| formula | symmetry | case | functional | remark | result | observed |
|---|---|---|---|---|---|---|
| monoclinic Rb2AgCl7 | C2/m, #12 | neutral vacancy on the Cl sublattice (VCl) (next to 2 Cl), 40-site supercell | DD-RSH-CAM | doubtful | computed widest gap in the density of states around E_F 1.239 eV; computed electronic gap between occupied and empty levels 1.239 eV | - |
| monoclinic SrZrGe2O7 | C2, #5 | N-on-O substitution (NO) (site 3 of 4), substitution level 1/21 | HSE06 | - | computed widest gap in the density of states around E_F 2.878 eV; computed electronic gap between occupied and empty levels 2.878 eV; net magnetic moment of the simulation cell (spin only) 1 Bohr magnetons; highest spin magnetic moment among all atomic sites 0.663 Bohr magnetons | - |
| Fe2Te3Se | Pm | neutral Se-on-Te antisite (site 2 of 3), 24-atom cell | r2SCAN | - | computed widest gap in the density of states around E_F 0.418 eV; computed electronic gap between occupied and empty levels 0.418 eV | - |
| trigonal In4Al2P3As3 | P3m1, #156 | Fe-on-Al substitution (FeAl) (site 1 of 2), substitution level 1/8 | r2SCAN+rVV10 | - | computed widest gap in the density of states around E_F 0.355 eV; computed electronic gap between occupied and empty levels 0.355 eV | - |
| monoclinic Ba4Au2AsP | P2/m, #10 | neutral vacancy on the As sublattice (VAs), 32-site supercell | HSE06 | doubtful: the moment doesn't fit the electron count, so bands are partly filled on this k-mesh | computed widest gap in the density of states around E_F 0.517 eV; computed electronic gap between occupied and empty levels 0.000 eV; net magnetic moment of the simulation cell (spin only) 0.500 Bohr magnetons; highest spin magnetic moment among all atomic sites 0.005 Bohr magnetons | - |
| HgZn3S3Se | R3m | neutral Hg-on-S antisite (site 3 of 3), 32-atom cell | OFR2 | - | computed widest gap in the density of states around E_F 1.102 eV; computed electronic gap between occupied and empty levels 0.162 eV | - |
| baddeleyite-type TaNO | - | - | RS-DDH | - | computed widest gap in the density of states around E_F 3.011 eV; computed electronic gap between occupied and empty levels 3.011 eV | band gap 2.29 eV |
| trigonal Sn12GeSiO16 | P3m1, #156 | neutral vacancy on the O sublattice (VO) (site 6 of 8), 30-site supercell | HISS | - | computed widest gap in the density of states around E_F 1.453 eV; computed electronic gap between occupied and empty levels 1.453 eV | - |
| trigonal RbGeSbBr6 | P312, #149 | neutral Rb interstitial (Rb_i), 27-site supercell | HSE06 | doubtful: the cell's symmetry or starting geometry may have kept it from a lower structure | computed widest gap in the density of states around E_F 1.827 eV; computed electronic gap between occupied and empty levels 1.200 eV; highest spin magnetic moment among all atomic sites 0.468 Bohr magnetons | - |
| Al3NPAs | P1 | O substituting for N (site 2 of 2), 1 in 4 | rev-vdW-DF2 | - | computed widest gap in the density of states around E_F 0.394 eV; computed electronic gap between occupied and empty levels 0.000 eV | - |
| CaF2 | Pnma | Mg substituting for Ca, 1 in 8 | r2SCAN+SOC | - | computed widest gap in the density of states around E_F 8.056 eV; computed electronic gap between occupied and empty levels 8.056 eV | undoped CaF2 (Fm-3m): band gap 12.0 eV |
| tetragonal zinc silicon nitride | I-42d, #122 | - | DD-r2SCANH | - | computed widest gap in the density of states around E_F 5.330 eV; computed electronic gap between occupied and empty levels 5.330 eV | - |
| K2HfH6 | P-62m, no. 189 | rubidium on the potassium site, x_Rb = 8.33% | HSE06 | - | computed widest gap in the density of states around E_F 4.843 eV; computed electronic gap between occupied and empty levels 4.843 eV | - |
| SrYCuSeTe2 | Cmcm | Hg substituting for Cu, 1 in 6 | r2SCAN | - | computed widest gap in the density of states around E_F 0.541 eV; computed electronic gap between occupied and empty levels 0.000 eV | - |
| rhombohedral RaWF6 | R-3m, #166 | - | HSE06 | - | computed widest gap in the density of states around E_F 5.637 eV; computed electronic gap between occupied and empty levels 1.567 eV | - |
| LiNbO3-type ZnSnO3 | R3c | H substituting for O, 1 in 24 | optB86b-vdW | - | computed widest gap in the density of states around E_F 1.693 eV; computed electronic gap between occupied and empty levels 0.000 eV | undoped ZnSnO3 (R3c): band gap 3.4 eV |
| monoclinic GaAl2N3 | C2/m, #12 | neutral Ga antisite on the Al site (GaAl) (site 1 of 2), 48-site supercell | PBE0 | - | computed widest gap in the density of states around E_F 4.777 eV; computed electronic gap between occupied and empty levels 4.777 eV | GaAl2N3 (alloy, P63mc): band gap 4.87 eV (film, optical transmittance and reflectance) |
| Zn2TiO4 | P4322 | Cd substituting for Zn (4-fold site), 1 in 8 | CAM-B3LYP | - | computed widest gap in the density of states around E_F 7.343 eV; computed electronic gap between occupied and empty levels 7.343 eV | undoped Zn2TiO4 (cubic inverse spinel, Fd-3m): optical gap 3.56 eV (direct Tauc plot, phase assigned within multiphase powder, diffuse reflectance Tauc plot) |
| TlHSnF6 | P1 | - | HSEsol | - | computed widest gap in the density of states around E_F 5.576 eV; computed electronic gap between occupied and empty levels 5.576 eV | - |
| In3N2P | R3 | neutral N-on-P antisite (site 2 of 2), 24-atom cell | CAM-B3LYP | - | computed widest gap in the density of states around E_F 2.611 eV; computed electronic gap between occupied and empty levels 2.611 eV | - |
| monoclinic Hg6SSe5 | C2, #5 | Sb-on-Se substitution (SbSe) (site 2 of 3), substitution level 1/15 | HSE06+D3(BJ) | doubtful: a hybrid seldom loses a moment, so this one has probably kept a false state from its start | computed widest gap in the density of states around E_F 0.826 eV; computed electronic gap between occupied and empty levels 0.000 eV; net magnetic moment of the simulation cell (spin only) 0.000 Bohr magnetons; highest spin magnetic moment among all atomic sites 0.000 Bohr magnetons | - |
| tetragonal Zn3Ga2Ge3N8 | P-4, #81 | neutral vacancy on the Ge sublattice (VGe) (site 2 of 2), 32-site supercell | M08-HX | doubtful | computed widest gap in the density of states around E_F 2.887 eV | - |
| Mg3Zn5S5Te3 | P3m1 | Sb substituting for S (site 5 of 5), 1 in 15 | mBEEF | doubtful: the moment doesn't fit the electron count, so bands are partly filled on this k-mesh | computed widest gap in the density of states around E_F 1.023 eV; computed electronic gap between occupied and empty levels 0.000 eV | - |
| orthorhombic CaInCl3 | Cmcm, #63 | Pb-on-In substitution (PbIn), substitution level 1/6 | HSE06 | - | computed widest gap in the density of states around E_F 2.142 eV; computed electronic gap between occupied and empty levels 1.286 eV; net magnetic moment of the simulation cell (spin only) 1 Bohr magnetons; highest spin magnetic moment among all atomic sites 0.351 Bohr magnetons | - |